Within DFT-LDA, Ni<sub>5</sub>Pd (space group P4/mmm, No. 123) is found to have a density of states within about 0.2 eV of the Fermi level of 1.709 states/eV per atom, a spin polarisation near the Fermi level of -75.24 % and a largest spin moment on one atom of 0.619 μB.
Within OFR2, rock-salt NpP is found to have a net moment of 1.85 μB per atom.
Within HSE12s, Ti (space group P6/mmm) is found to have a computed band gap of 0.00 eV. Experimentally, Ti (P63/mmc) has a band gap of 0 eV (a metal, no gap).
n = 2 Ruddlesden–Popper Sr<sub>3</sub>Ti<sub>2</sub>O<sub>7</sub> (-0.75% equibiaxial strain in (100)) was studied in hybrid DFT (HSE06), where its computed smallest direct gap equals 3.743 eV, its energy relative to the unstrained cell equals 1.705 meV/atom and its mean in-plane stress, positive in tension equals -2.514 GPa.
Within SevenNet-0 (machine-learned potential), MgSiO<sub>3</sub> post-perovskite (space group Cmcm, No. 63) is found to have a volume of 8.4 Å³ per atom. Measurements on MgSiO3 (Pbca) find a volume of 10.43 Å³/atom (diffraction).
Ag4Mg5Tl (space group P4/mmm) was studied in vdW-DF-cx, where its density of states within about 0.2 eV of the Fermi level equals 0.281 states/eV per atom.
FePd<sub>7</sub> (space group Fm-3m, No. 225) (under biaxial strain of +2.25% in the (110) plane, other dimensions fixed) was studied in DFT (r2SCAN), where its net moment equals 0.75 μB per atom.
Co3Cu3Al2 (space group Amm2) was studied in WC, where its net moment equals 0.28 μB per atom.